Calculations on BaCu2O2 [I41/amd] with r2SCAN yield an average volume per atom of 16 Å^3/atom. When it is measured, the volume is 16.48 Å³/atom (diffraction). With HSEsol, we obtain for Sm4Cd2PdPtO12 [P-1] an average volume per atom of 12 Å^3/atom. Calculations on Re7CN2 [P-6m2] with r2SCAN yield an average volume per atom of 12 Å^3/atom. With r2SCAN, we obtain for ScZr3N5 [Cm] an average volume per atom of 13 Å^3/atom.